First-principles data

DFT (PBE) run on cubic MgNi2In intermetallic in No. 225, on the lattice of MgAg2In finished: magnetic moment per atom = 0.00 μB per atom
DFT (PBEsol) run on cubic RbGeI3 finished: lattice parameter along the a axis = 5.807 angstrom, calculated density = 4.569 g/cm^3, average nearest-neighbor distance = 3.144 angstrom [expt.: a = 5.994 Å (diffraction)]
PW91 run on Ba2LiOsO6 in Fm-3m, +1.5% biaxial strain in the (111) plane (remark: doubtful: the smearing may have much effect on the result) finished: magnetic moment per atom = 0.02 μB per atom
DFT (PBEsol) run on monoclinic CsRbZrBr3I3 in No. 5 finished: E_f = -1.62 eV atom⁻¹
r²SCAN+D4 run on 6H-SiC, started as P63mc (form 1) (remark: doubtful: it includes the strain energy of another functional's geometry) finished: energy difference ΔE with respect to the P3m1 phase = 0.01 meV per atom
DFT (PBEsol) run on Al4TeSeS2, sheet (remark: doubtful) finished: electron effective mass = 0.45 m_e
DFT (PBEsol) run on corundum V2O3 in No. 167, at 2 GPa finished: lattice parameter along the a axis = 4.765 angstrom, cell length c = 14.22 angstrom, calculated density = 5.339 g/cm^3, average nearest-neighbor distance = 1.943 angstrom, mean distance d_avg of the 6 nearest atoms from the V site = 1.977 angstrom [expt.: V2O3 (R-3c): a = 4.952, c = 14.002 Å (diffraction at ambient pressure); V2O3 (karelianite, R-3c) at ambient pressure: density 5.0216 g/cm³ (X-ray density)]
SevenNet-l3i5 (machine-learned potential) run on orthorhombic vanadium tantalum molybdenum silicide V2TaMoSi4 in No. 25 (remark: doubtful: it relaxed to a cell whose proportions differ from the given one's by over 8%) finished: E_f = -0.37 eV atom⁻¹
DFT (PBE) run on tetragonal Sc3Ta3Cd2 intermetallic in No. 115, +1% biaxial strain in the (100) plane finished: atomic volume = 20.4 Å³/atom
DFT (r2SCAN) run on L12 Ni3Fe in Pm-3m, at 7.5 GPa finished: atomic volume = 10.5 Å³/atom [expt.: Ni3Fe (Pm-3m) at ambient pressure: volume 11.14 Å³/atom (diffraction)]
rSCAN run on cubic Ni in No. 225, spins ferromagnetic finished: magnetic moment per atom = 0.73 μB per atom [expt.: Ni (Fm-3m): saturation moment per atom 0.6 μB (bulk value)]
SevenNet-l3i5 (machine-learned potential) run on tetragonal silver copper gallium selenide AgCuGa2Se4 in No. 82, +2% biaxial strain in the (001) plane finished: atomic volume = 24.5 Å³/atom
DFT (PBEsol) run on tetragonal potassium lanthanum hafnium oxide KLaHf2O6 in No. 123 finished: E_f = -3.40 eV atom⁻¹
DFT (r2SCAN) run on defect chalcopyrite CdGa2Se4 in No. 82, -2% biaxial strain in the (001) plane finished: electron effective mass = 0.17 m_e [expt.: unstrained CdGa2Se4 (I-4): electron mass 0.14 m_e (single crystal, 13 K, analysis of measured exciton spectra)]
PBE+D3(BJ) run on orthorhombic ordered Mo0.75W0.25Se2 in No. 25, -1.5% biaxial strain in the (010) plane finished: lattice parameter along the a axis = 3.227 angstrom, b lattice parameter = 12.80 angstrom, cell length c = 5.590 angstrom, calculated density = 7.934 g/cm^3, average nearest-neighbor distance = 2.518 angstrom, shortest Se nearest-neighbour distance = 2.516 angstrom
DFT (PBEsol) run on high-temperature clinoenstatite (MgSiO3) in C2/c finished: atomic volume = 10.8 Å³/atom [expt.: MgSiO3 (Pbca): volume 10.40 Å³/atom (diffraction)]